Calculated properties

Ge2 O6 Zr1 [No. 162] / the study of doping limits (r2SCAN, against HSE06's band edges) / n-type pinning energy below the CBM: 0.83 eV / p-type doping limit above the VBM: 1.48 eV
Ba16 Hf7 Mn1 O32 [No. 123] / PBE0 (remark: the magnetic order is undecided) / largest atomic magnetic moment: 2.68 μ_B / net magnetization: 0.04 T
Au1 Cs2 Zn1 [No. 160] / rev-vdW-DF2 / formation energy: -0.19 eV atom⁻¹
B4 Mn2 Ta1 [No. 71] / r2SCAN / formation energy of the most stable exchange antisite pair: 1.84 eV
Mo2 O8 Zr1 [No. 12], missing O atom / the study of a defect in HSE06 (with r2SCAN+rVV10's lattice and size correction) / distance of the deepest anion-vacancy transition level from the closest band edge in HSE06: 0.92 eV
I2 Se2 V1 [No. 12] / r2SCAN+rVV10 / exfoliation energy per unit area: 14.2 meV/Å²
CdSiN2 [Pna21] / r2SCAN+rVV10 / volume: 11.8 Å³ per atom
N1 Ta3 Ti3 [No. 227] / r2SCAN, with faces that a learned potential relaxed and DFT didn't / formation energy of a 5 nm nanoparticle from MLIP-relaxed slabs (no DFT relaxation): -0.071 eV atom⁻¹
As4 Rb2 Zn5 [No. 63] / r2SCAN / volume: 22.1 Å³ per atom [expt.: volume 22.12 Å³/atom (173 K, diffraction)]
Bi1 Na1 O2 [No. 15] / HSE06 / calculated lowest direct bandgap: 2.19 eV / density: 6.92 g cm⁻³ / energy relative to the most stable decomposition products: -5 meV per atom
Fe1 N24 Si17 [No. 6] / PBE0 / calculated energy gap: 1.68 eV
Al2 Ga4 O9 [No. 12] / G0W0 with spin-orbit coupling / calculated energy gap: 5.75 eV
Ni12 Pt2 Si7 [No. 174] / PBEsol / shear modulus G: 67 GPa / Young's modulus (Y): 183 GPa
Ag4In3Al(SeO4)8 [C2/m], (20-1) surface / r2SCAN / ionisation energy: 6.15 eV
MnNi4Al3 [R-3m] / r2SCAN (remark: the magnetic order is undecided) / largest atomic magnetic moment: 3.63 μ_B / net magnetization: 0.00 T / absolute value of the spin polarization at E$_F$: 0.00 % / energy gain of the FM state over the most stable alternative spin configuration: -4 meV per magnetic atom
Cl4 I1 Na5 [No. 166] / r2SCAN / calculated energy gap: 3.52 eV
Sc5 Sn1 Te5 [No. 12] / r2SCAN+rVV10 / bulk modulus B$_0$: 57 GPa
Cu2 Ge1 Mg1 Te4 [No. 121] / the study of doping limits (r2SCAN, against HSE06's band edges) / n-type pinning energy below the CBM: 0.42 eV
Cd1 Hg2 Mg1 Se4 [No. 121] / HSE06 / calculated lowest direct bandgap: 1.13 eV / calculated band gap in the presence of spin-orbit coupling: 1.01 eV
Ca8 O16 Sn1 Zn7 [No. 1], non-spin-polarized / r2SCANh / volume: 12.2 Å³ per atom
Ca1 La1 Sc1 Si2 [No. 127] / r2SCAN / total magnetic moment per atom: 0.00 μB/atom
Sc9Al3O2 [P-3m1] / r2SCAN / elongation of the Wulff shape: 1.01 / flatness of the Wulff construction: 1 / proportion of the equilibrium particle surface occupied by the dominant facet type: 38 % / weighted surface energy of the Wulff shape: 1.34 J m⁻² / formation energy of a 5-nanometer particle: -0.988 eV atom⁻¹ / Wulff shape sphericity Ψ: 0.94
F4 Ni1 Sn1 [No. 15] / HSE06 / calculated energy gap: 4.31 eV
Mg2CdO3 [Immm] / r2SCAN / volume: 10.7 Å³ per atom
(001) Ca1 Ge1 Sr1 surface [No. 62] / r2SCAN+rVV10 (remark: about 0.4 eV more on a face of like energy) / semi-local DFT electron affinity (EA): 1.85 eV / depth of the valence band maximum below the vacuum level in semilocal DFT: 2.56 eV
Ba1 Ge1 In2 Pd1 [No. 107] / r2SCAN / shear modulus G: 29 GPa / Young's modulus (Y): 75 GPa
(113) Ge2 Ni1 Zr1 surface [No. 129] / r2SCAN / surface formation energy: 1.56 J m⁻²
Ba1 O17 V10 [No. 15] / r2SCAN+U / bulk modulus B$_0$: 176 GPa
La5PSe4 [I4/mmm], face: (0 0 1) / r2SCAN+rVV10 / surface energy of the most stable (001) termination: 0.61 J m⁻² / Φ_(001) (most stable termination): 2.48 eV
La6Sn3O2 [Cmmm] / r2SCAN / formation energy: -1.58 eV atom⁻¹
Dy4 Ge1 Ni3 [No. 25] / r2SCAN / shear modulus G: 24 GPa / Young's modulus (Y): 66 GPa
Sc2Nb3Ge3 [Amm2] / r2SCAN+rVV10 / total magnetic moment per atom: 0.00 μB/atom